DFT results

According to LDA, Mg1 S1 Se2 Zn2 in P3m1 (remark: doubtful: it includes the strain energy of another functional's geometry) has a formation energy per atom of -0.9 eV atom⁻¹. At the r²SCAN level, As1 Ni3 S1 in Pmc2₁ shows a formation energy per atom of -0.3 eV atom⁻¹. According to TASK, L21 Co₂FeSi has a near-Fermi-level density of states (DOS, window half-width ≈ 0.4 eV) of 0.227 states/eV per atom, a spin polarisation near the Fermi level of 15.11 % and a largest atomic spin magnetic moment of 3.171 μB. Experiment gives Co2FeSi (Fm-3m) an ordered moment of 2.6 μB (L2_1 full Heusler, for Fe, 300 K, XMCD at L2). At the HSE06 level, MgCdZnO3 in P2/m shows a computed width of the largest electronic gap close to E_F of 2.115 eV and a computed energy separation between the highest filled and lowest empty states of 2.115 eV.